First-principles data

Calculations on PdPbF6 (R-3m) with r2SCAN (remark: doubtful) yield an orientationally averaged effective hole mass (harmonic average) of 2.369 m_0.
Calculations on a sheet of Mo2S2SeTe (+1.6% biaxial strain in its plane) with HSE06 (remark: doubtful) yield an electron affinity (EA) of 4.4 eV.
With r2SCAN, we obtain for As4CdGa2Sn (I-42m, No. 121) an elastic stiffness coefficient c33 of 95.07 GPa, an elastic stiffness coefficient c44 of 44.40 GPa, a Poisson's ratio (Hill) of 0.269, a polycrystalline longitudinal sound velocity of 4.458 km/s, a transverse sound velocity v_t of the polycrystalline aggregate of 2.506 km/s and a Θ_D (elastic) of 282.2 K.
Calculations on GeNb7 (I4/mmm, No. 139) (-1.5% uniaxial strain along [110]) with r2SCAN yield a unit-cell edge length a of 4.634 Å, a cell length c of 13.12 Å, a calculated density of 8.521 g/cm^3, an average nearest-neighbor distance of 2.828 Å, a shortest Ge–X distance (X in the first shell) of 2.850 Å and a longest Ge–neighbour distance in the first coordination sphere of 2.850 Å.
Calculations on bismuth-IV (Cmce, No. 64) (-3% uniaxial strain along [010]) with PBEsol (remark: doubtful) yield a strain energy per atom of 4.274 meV atom⁻¹.
With HSE06, we obtain for Ta2MoSiC4 (P3m1) a near-Fermi-level density of states (DOS, window half-width ≈ 0.2 eV) of 0.364 states/eV per atom.
Calculations on Al2Se6Zn3 (R3, No. 146) with r2SCAN yield a mean atomic volume of 24 Å³/atom.
With HISS, we obtain for Co3Pt2Si4 (P3m1, No. 156) a calculated bandgap energy of 0.0 eV.
Calculations on Ge4SSeTe2 (Fmm2) with PBEsol yield a mean atomic volume of 24 Å³/atom.
With r2SCAN, we obtain for PtAgF6 (R-3) (at 8 GPa) a change in cell volume of -12.19 %.
With PBEsol, we obtain for Mo5Ti2 (C2/m, No. 12) a mean atomic volume of 15 Å³/atom.
With r2SCAN, we obtain for ordered AlAs0.75Sb0.25 (P-4m2, No. 115) an elastic stiffness coefficient c13 of 51.38 GPa, an elastic stiffness coefficient c33 of 106.9 GPa, an elastic stiffness coefficient c44 of 52.49 GPa, a Poisson's ratio (Hill) of 0.255, a theoretical Vickers hardness (H_v, empirical model) of 6.219 GPa and a polycrystalline longitudinal sound velocity of 5.692 km/s.
With r2SCAN+D3(BJ), we obtain for C9H4Cl3IO (P-1, No. 2) a longest Cl–neighbour distance in the first coordination sphere of 1.729 Å.
Calculations on NZn6 (P-31m, No. 162) with MACE-MPA-0 (machine-learned potential) yield a lowest zone-center optical phonon frequency (negative if imaginary) of 46.72 1/cm.
Calculations on Co2FeGa (Fm-3m, No. 225) with HSE06 yield a total magnetic moment per atom of 1.4 μ_B/atom. In the lab, it shows a saturation moment per atom of 1.26 μB.
Calculations on Sc2VAsO8 (Amm2) (+1.5% biaxial strain in the (001) plane) with evGW0@r2SCAN yield a lowest photon energy hν with α ≥ 10 μm⁻¹ of 6.738 eV, a reflectance (589 nm) of 8.781 %, an index of refraction at 589 nm of 1.842, a k at 589 nm of 0.000, an index of refraction at 193 nm of 2.375 and a k at 193 nm of 0.037.
With r2SCAN, we obtain for F5GaSr (Immm, No. 71) a mean atomic volume of 16 Å³/atom.
With revM11, we obtain for Y3ScO6 (R3) (+0.8% uniaxial strain along [0001]) a calculated E_g^dir of 11.71 eV.
With PBEsol, we obtain for Cr3V5 (P4/mmm, No. 123) (-1% uniaxial strain along [110]) a calculated bandgap energy of 0.0 eV.
With MACE-MPA-0 (machine-learned potential), we obtain for Al2CoFe (I4_1/amd, No. 141) a mean atomic volume of 12 Å³/atom.
Calculations on AgCaSi2Zn (F222, No. 22) (I-4m2 order) with SCAN+rVV10 yield a near-Fermi-level density of states (DOS, window half-width ≈ 0.4 eV) of 0.193 states/eV per atom.
With mBEEF, we obtain for Fe5Si (P-3m1) a total magnetic moment per atom of 2.0 μ_B/atom.
With GFN1-xTB (tight binding), we obtain for ordered InP0.5As0.5 (Pm, No. 6) (+0.8% biaxial strain in the (001) plane) a mean atomic volume of 28 Å³/atom.
Calculations on Ge4SiC5 (Cm) (+0.5% uniaxial strain along [010]) with MACE-MPA-0 (machine-learned potential) yield a mean atomic volume of 12 Å³/atom.
Calculations on La4GeAsTe2 (P2/m) (+1% biaxial strain in the (010) plane) with rMS-RPBEl yield a calculated bandgap energy of 0.0 eV.
With r2SCAN+rVV10, we obtain for BrPPbSr (R3m, No. 160) (+1.5% uniaxial strain along [1-100], other dimensions held) an electron effective mass of 0.28 m_0.
With r2SCAN, we obtain for BaCaZnSe3 (P1) (P1 order with 61% unlike pairs) a calculated bandgap energy of 2.3 eV.
With PBEsol, we obtain for CdCl6CsIr (P312, No. 149) (on the lattice of CsMgIrCl6) a bulk modulus B of 24 GPa.
Calculations on silver thioarsenate (Ag3AsS4) (Pmn2_1, No. 31) (+1% biaxial strain in the (100) plane) with HSE06 yield an electron effective mass of 0.21 m_0.
Calculations on BGaN2 (P3m1, No. 156) with MACE-MPA-0 (machine-learned potential) yield a Voigt–Reuss–Hill shear modulus of 79.24 GPa, a VRH Young's modulus of 209.6 GPa, an elastic stiffness coefficient c11 of 290.3 GPa, an elastic stiffness coefficient c12 of 169.4 GPa, an elastic stiffness coefficient c13 of 95.21 GPa and an elastic stiffness coefficient c33 of 482.3 GPa.
Calculations on Mg2Mn2S3Se (Cm) (+3% uniaxial strain along [001]) with PBEsol yield a mean atomic volume of 22 Å³/atom.
With HSE06, we obtain for NaScTe2 (R-3m, No. 166) a formation energy from the elements of -1.4 eV atom⁻¹.